Simulation summary

Within r²SCAN, Zr4BN3 in P63/mmc is found to have a computed band gap of 0.0 eV.
Within r²SCAN, tetragonal Fe8Ir in I4/mmm is found to have a net magnetic moment of 2.5 μB per atom.
A (102)-oriented surface of tetragonal AgFe2AlTe4 in I-42m was studied in r²SCAN+rVV10, where its surface energy equals 0.5 J/m².
Within GW (G₀W₀@HSE06), rhombohedral BaNb2O3(AsO4)2 in R-3m is found to have a computed band gap of 4.6 eV.
Within r²SCAN+DMFT at 600 K, paramagnetic, monoclinic CaV3O5 in P21/m is found to have a largest instantaneous local moment along one axis by DMFT of 2.97 μB and a paramagnet's largest lasting local moment along one axis by DMFT of 2.88 μB.
Within the RPA on the volume (on r²SCAN's orbitals), monoclinic MgHgF4 in C2/c is found to have a volume by the RPA of 12.84 Å³ per atom.
Within r²SCAN, a (311)-oriented surface of cubic PdAl2 in Fm-3m is found to have a surface energy of 1.3 J/m².
Within r²SCAN, monoclinic V3Si2O8 in P21/c is found to have a formation energy of -2.7 eV per atom.
Within r²SCAN+U, monoclinic KCuPO4·H2O in P21/c is found to have a density of 3.00 g/cm³ and an energy above competing phases of -3 meV/atom.
MnPd6Bi in P4/mmm was studied in r²SCAN, where its shear modulus equals 45 GPa and its Young's modulus equals 124 GPa.
Within HSE, layered perovskite calcium pyroniobate in P21 is found to have a computed band gap of 4.6 eV. When Ca2Nb2O7 (phase not stated) is measured, the band gap is 4.3 eV (powder).
Within AFQMC on cohesion (with the RPA's size correction), tetragonal Sr2BeN2 in I4/mmm is found to have a cohesive energy by AFQMC of 4.243 eV per atom and a share of the cohesive energy that comes from correlation of 43 %.
Within the RPA on formation and cohesion (on r²SCAN's orbitals), cubic RhZn7 in Fm-3m is found to have a cohesive energy by the RPA of 1.86 eV per atom and a formation energy by the RPA of -0.182 eV per atom.
L12 Cu3Au was studied in r²SCAN, where its energy given off on taking up solid S equals 0.63 eV per S atom and its mass that the first step takes up as S equals 11.0 %.
Within a photovoltaic cell's simulation (drift-diffusion, with HSE06's gap and AMSET on r²SCAN's bands), orthorhombic Ag2GeS3 in Cmc21 is found to have a cell efficiency under the laser at 520 nm of 41.6 %, a fill factor under the laser at 520 nm of 85 %, a short-circuit current per watt under the laser at 520 nm of 400 mA/W and an open-circuit voltage under the laser at 520 nm of 1.22 V.
Within r²SCAN, a (130)-oriented surface of tetragonal Mg5Se4S in I-4 is found to have a surface energy of 0.7 J/m².
Sr5Ga6O14 in P21/c was studied in r²SCAN, where its formation energy equals -2.6 eV per atom.
Within r²SCAN, trigonal Ac2PuO6 in P-3m1 (remark: the magnetic order is undecided) is found to have a largest atomic moment of 2.04 μB, a magnetisation of 0.17 T and a lead of parallel spins over the best other order of 0.0 meV per magnetic atom.
A (001)-oriented surface of orthorhombic Pd2Au3 in Cmcm was studied in r²SCAN, where its surface energy equals 1.1 J/m².
Within HSE, ilmenite-type manganese titanate is found to have a volume of 11 Å³ per atom. As measured, it has a volume of 10.89 Å³/atom (diffraction).
monoclinic NaAl(PO4)F in C2/c was studied in r²SCAN, where its density equals 3.32 g/cm³, its energy above competing phases equals -22 meV/atom and its cohesive energy equals 5.48 eV/atom. Measurements on NaAl(PO4)F (C2/c) find a density of 3.29 g/cm³ (lacroixite, monoclinic).
orthorhombic Rb2CrSe3 in Cmcm was studied in r²SCAN, where its formation energy equals -1.0 eV per atom.
Within r²SCAN, tetragonal SrCu2O2 in I41/amd is found to have a net magnetic moment of 0.0 μB per atom.
Within r²SCAN, orthorhombic CsVOF3 in Pbam is found to have a density of 4.14 g/cm³, an energy above competing phases of 0 meV/atom and a cohesive energy of 4.90 eV/atom.